First-principles data

When chalcopyrite CuAlTe₂(110) surface (8.5 Å thick) is calculated with DFT-PBEsol, the ionization potential is 5.05 eV.
When the (100) surface of ZrO2 (P42/nmc) (10.8 Å film) is calculated with DFT (LDA), the ionization potential is 6.13 eV.
When α-quartz BeF₂(0001) surface (P3₁21, no. 152) (8.8 Å thick) is calculated with DFT-PBE, the ionization potential is 9.63 eV.
We ran DFT-PBE on GaAlP₂(112̄0) surface (R3m, no. 160) (5.8 Å thick) and found that its ionization potential is 5.66 eV.
When the (11-20) surface of layered hexagonal AlN (P63/mmc) (13.2 Å film) is calculated with DFT-PBE, the ionization potential is 4.67 eV. Experiment gives AlN (P63mc) an ionisation energy of 9.5 eV (air-exposed epitaxial film, unchanged after sputter and anneal, synchrotron ARUPS).
When pyrite-type OsSe₂(001) surface (11.9 Å thick) is calculated with DFT-r2SCAN, the ionization potential is 4.95 eV.
When orthorhombic perovskite MgGeO₃(001) surface (9.9 Å thick) is calculated with DFT-PBEsol, the ionization potential is 6.81 eV.
We ran vdW-DF-cx on Ga₂AlAs₂Sb(100) surface (I4̄m2, no. 119) (6.3 Å thick) and found that its ionization potential is 4.74 eV.
When a freestanding sheet of orthorhombic GeSe (3 monolayers) is calculated with rev-vdW-DF2, the ionization potential is 4.72 eV. When GeSe (orthorhombic (GeS-type, Pnma)) is measured, the ionisation energy is 5.47 eV (photoemission).
We ran WC on the (11-20) surface of ScCu2InO4 (P-3m1) (8.1 Å film) and found that its ionization potential is 4.20 eV.
When zinc-blende SiGe(110) surface (hydrogen-terminated film, 11.8 Å thick) is calculated with DFT-r2SCAN, the ionization potential is 4.61 eV.
When SrMg₂Bi₂(112̄0) surface (P3̄m1, no. 164) (9.7 Å thick) is calculated with HSE06@PBE, the ionization potential is 4.34 eV.
We ran DFT (LDA) on a slab cut parallel to the (110) plane of Si₂N₂O (thickness ~9 Å, As replacing the outermost N atoms) and found that its ionization potential is 5.53 eV.
When a freestanding sheet of InGaSe₂ (Pm, no. 6) (2 monolayers) is calculated with r2SCAN+D4, the ionization potential is 5.81 eV.
When the (100) surface of Ga4AlAs5 (I-4) (13.6 Å film) is calculated with DFT-PBE, the ionization potential is 4.45 eV.
We ran DFT-r2SCAN on Ga₃AlAs₄(112̄0) surface (R3m, no. 160) (10.0 Å thick) and found that its ionization potential is 5.27 eV.
We ran DFT-HSE06 on a freestanding sheet of GeI₂ and found that its ionization potential is 6.22 eV.
We ran DFT-PBE on Ga₃AlP₂As₂(010) surface (Cm, no. 8) (9.8 Å thick) and found that its ionization potential is 5.24 eV.
When a freestanding sheet of SnCr₂SiSe₆ is calculated with DFT-PBE (remark: doubtful), the ionization potential is 5.62 eV.
We ran revTPSS on TiSnS₄(110) surface (Imma, no. 74) (5.0 Å thick) and found that its ionization potential is 6.04 eV.
We ran WC on InBP₂(112̄0) surface (R3m, no. 160) (7.4 Å thick) and found that its ionization potential is 4.99 eV.
When the (10-10) surface of SnSiGe2 (P63mc) (3.6 Å film, hydrogen-capped) is calculated with DFT-PBEsol, the ionization potential is 4.80 eV.
We ran DFT-PBE on a neutral selenium-on-hafnium antisite (Se_Hf) in a sheet of Hf₃TiSe₈ (simulation box of 36 atoms) and found that its ionization potential is 5.52 eV.
We ran PBE+D3(BJ) on a slab cut parallel to the (101̄0) plane of ZnTe (thickness ~7 Å, Se replacing the outermost Te atoms) and found that its ionization potential is 5.66 eV.